GGA-PBE predicts that cubic perovskite CsCdF3 (Pm-3m) has a cell volume per atom of 18.9 Å^3/atom.

PBEsol+U gives a 2D sheet of GaCrS2I2 an electron affinity of 5.30 eV.

optB88-vdW predicts that Mo2WVS8 (P-6m2, no. 187) (in the unit cell of TaWMo2S8) has a magnetic moment per atom of 0.06 Bohr magnetons per atom.

PET-OMat-S (machine-learned potential) predicts that ordered Hf0.6Zr0.4C (C2/m, no. 12) (uniaxial strain ε = -1.6% along [001]) has a strain energy of 3.693 meV per atom and a σ (uniaxial, tension positive) of -5.862 GPa.

LDA gives Hf2ZrMoN4 (P-6m2) (P-6m2 order with 0% unlike pairs) an electronic density of states near the Fermi level (within about 0.4 eV) of 0.401 states/eV per atom.

Measurements on LuTaO4 (P2/c) find a volume of 11.92 Å³/atom (diffraction). GGA-PBEsol predicts that LuTaO4 (I41/amd) has a cell volume per atom of 13.8 Å^3/atom.

PET-OMat-S (machine-learned potential) gives PbMoCSn (P3m1) a cell volume per atom of 21.6 Å^3/atom.

r²SCAN predicts that SnSi2CGe2 (P3m1) (remark: doubtful: it includes the strain energy of another functional's geometry) has a formation energy per atom of 0.26 eV per atom.

PET-OMAD-S (machine-learned potential) gives W3TiC2N2 (P3m1, no. 156) a lowest optical-branch frequency at the BZ center (negative for an imaginary mode) of 90.01 1/cm.

GGA-PBE gives InTi3N4 (Pm-3m, no. 221) (remark: without LO-TO splitting) a top zone-centre optical mode of 609 1/cm.

r2SCAN+D4 gives selenium (Pm-3m, no. 221) an electronic density of states near the Fermi level (within about 0.2 eV) of 0.467 states/eV per atom, a Fermi velocity averaged over the Fermi surface of 16.51 10⁵ m/s and an energy per atom referenced to the P3221 structure of 219.3 meV per atom.

GGA-PBEsol predicts that potassium hexachlorostannate (P2_1/c, no. 14) (+2.4% isotropic strain within the (010) plane) has a strain energy of 1.304 meV per atom and a mean in-plane stress (negative in compression) of 0.360 GPa.

r²SCAN gives SnCdCu2O4 (C2/m, no. 12) (-0.75% isotropic strain within the (001) plane) a cell volume per atom of 13.9 Å^3/atom.

WC predicts that Ti2SiN (R-3m, no. 166) (+2.25% isotropic strain within the (11-20) plane) has an electronic density of states near the Fermi level (within about 0.2 eV) of 0.651 states/eV per atom and a Fermi velocity averaged over the Fermi surface of 3.957 10⁵ m/s.

GFN1-xTB (tight binding) gives TaSi5Ge6 (P-4m2, no. 115) (at 6 GPa) a calculated band-gap energy of 0.00 eV.

Stillinger-Weber (force field) predicts that CdHgSe2 (P-4m2) (+1% biaxial strain in the (001) plane) has a strain energy of 1.327 meV per atom and a mean in-plane stress (negative in compression) of 0.753 GPa.